SrMgAgBi [F-43m] was studied in hybrid DFT (HSE06) (remark: doubtful: it includes the strain energy of another functional's geometry), where its ΔHf equals -0.4 eV atom⁻¹.
barium zirconium oxide [I4/mcm, tetragonal] (+3% [110]/[001] shear strain) was studied in rigid-ion Morse (force field) (remark: doubtful), where its strain energy equals 3.441 meV atom⁻¹ and its tangential stress equals 2.490 GPa.
Within rVV10, GaAlN₂ [P4/nmm, tetragonal] (at p = 8 GPa) is found to have a calculated energy gap of 1.8 eV.
Within DFT-PBEsol, zirconium monogermanide [Cmcm, orthorhombic] is found to have a DOS near EF (about ±0.2 eV) of 0.326 states/eV per atom, a Fermi velocity averaged over the Fermi surface of 4.366 10⁵ m/s, a modulus of rigidity (Hill average) of 74.33 GPa, a Hill Young's modulus EH of 188.5 GPa, an isotropic Poisson ratio (VRH) of 0.268 and a longitudinal wave velocity of the polycrystalline aggregate of 5.618 km s⁻¹.
Within WC+SOC, LiYTe2 [P-3m1] is found to have an average electron effective mass of 0.46 mₑ.
Within hybrid DFT (HSE06), CrNi₃Zn₂ [P4/mmm, tetragonal] (lattice fixed to that of MoNi₃Zn₂) is found to have a calculated energy gap of 0.0 eV.
Zn₅S₂Se₂Te [R3m, rhombohedral] was studied in AM05, where its average electron effective mass equals 0.11 mₑ.
Within DFT (LDA), BaBi₂Te₄ [R3̄m, rhombohedral] is found to have a lowest optical phonon frequency at Γ (imaginary shown as negative) of 33.83 cm^-1.
KCa₂InBr₆ [R3, rhombohedral] was studied in hybrid DFT (HSE06), where its calculated energy gap equals 4.3 eV.
RbLaS₂ [R3̄m, rhombohedral] was studied in DFT (r2SCAN), where its calculated energy gap equals 3.0 eV. Experimentally, RbLaS2 (R-3m) has an optical gap of 3.84 eV (at room temperature, from photoluminescence excitation spectra, on an Eu-doped single crystal).
Fr3CsBr4I4 [Amm2] was studied in DFT-PBEsol, where its cell volume per atom equals 48 Å^3/atom.
Within DFT (r2SCAN), InGa₂BAs₄ [Pmm2, orthorhombic] is found to have a calculated energy gap of 0.4 eV.